Simulation summary

r²SCAN+D3(BJ) predicts that Li<sub>3</sub>Al<sub>2</sub> [R-3m, no. 166] has a DOS near E<sub>F</sub> (about ±0.2 eV) of 0.184 states/eV per atom.
LDA (VWN) gives Sn substituting for Ga (site 1 of 3) in Ta3Nb3Ga4 [Amm2] (25% Sn) a DOS near E<sub>F</sub> (about ±0.4 eV) of 0.410 states/eV per atom.
HSE03 predicts that cuprite Cu<sub>2</sub>O has a calculated E<sub>g</sub> of 1.8 eV. Experiment gives Cu2O (Pn-3m) a band gap of 2.1 eV (298 K).
LDA gives TaTiSi<sub>2</sub> [Cmmm, no. 65] a unit-cell edge length a of 3.513 Å, a cell length b of 4.453 Å, a cell parameter along the c axis of 7.452 Å, a mass density of 8.118 g/cm^3, a ⟨d<sub>NN</sub>⟩ of 2.542 Å and a smallest interatomic separation of 2.523 Å.
PBEsol predicts that alpha-Ga<sub>2</sub>O<sub>3</sub> has a V/N of 10 Å^3/atom. In experiments on Ga2O3 (C2/m), the volume is 10.44 Å³/atom (273 K, diffraction).
PBE+D3(BJ) gives a 2D form of ordered In<sub>0.5</sub>Ga<sub>0.5</sub>Se [P-3m1, no. 164] (3-layer stack) a ⟨d<sub>NN</sub>⟩ of 2.572 Å, a thickness d from the bottommost to the topmost atom of 21.54 Å and an average layer spacing d<sub>avg</sub> of 8.208 Å.
PBEsol predicts that Br substituting for S in Li<sub>2</sub>AgNbS<sub>4</sub> [P-42m, no. 111] (6.25% Br-doped) has a unit-cell edge length a of 6.102 Å, a cell parameter along the c axis of 5.776 Å, a ⟨d<sub>NN</sub>⟩ (dopant site, 4-fold coordination) of 2.782 Å and a per-atom volume change ΔV/V<sub>0</sub> of 1.083 %.
PBE predicts that a film, in (111) orientation, of CoSi<sub>2</sub> (about 12 Å thick, with vanadium in place of the outermost silicon) has a ⟨d<sub>NN</sub>⟩ of 2.316 Å, a thickness d from the bottommost to the topmost atom of 10.78 Å and a first-neighbor distance from a substitutional site to the film's host atoms of 2.325 Å.
PBE gives a neutral O vacancy (next to 3 Al and 1 Mg) in MgZnAl4O8 [F-43m] (28-atom cell) an average outward displacement of the defect's nearest neighbors of -0.047 Å and a maximum host-atom displacement of 0.181 Å.
PBE+D3(BJ) predicts that a 2D form of ZrPtSe<sub>4</sub> [P2/m, no. 10] (3-layer stack) (remark: doubtful: the cells may differ in a second way, such as a distortion that only some of them made, so their differences needn't come from the stated change) has a ⟨d<sub>NN</sub>⟩ of 2.566 Å, a thickness d from the bottommost to the topmost atom of 15.06 Å and an average layer spacing d<sub>avg</sub> of 5.833 Å.
r²SCAN predicts that BaSb2O6 [P-31m] has an E<sub>f</sub> of -2.1 eV per atom.
optB88-vdW gives a neutral vacant Sn site in SnPtTe<sub>4</sub> [P2/m, no. 10] (24-atom host supercell) a DOS near E<sub>F</sub> (about ±0.4 eV) of 0.535 states/eV per atom.
LDA gives CdSb(010) [Pbca, no. 61] (film thickness 4.1 Å) a ⟨d<sub>NN</sub>⟩ of 2.738 Å, a height difference between the highest and lowest nuclei in the film of 2.232 Å and a smallest interatomic separation of 2.738 Å.
PBEsol gives a neutral vacant P site in GaP [R-3m, no. 166] (+0.75% biaxial strain in the (0001) plane, 28-atom supercell) an average outward displacement of the defect's nearest neighbors of -0.230 Å and a maximum host-atom displacement of 0.460 Å.
Stillinger-Weber (force field) predicts that Cd<sub>2</sub>ZnSSe<sub>2</sub>(100) [I-4m2, no. 119] (film thickness 10.5 Å) has a surface energy per unit area of 0.9 J/m^2.
SevenNet-l3i5 (machine-learned potential) gives S substituting for N in wurtzite BN (1 out of 18) a ΔE<sub>sub</sub> of 4.0 eV.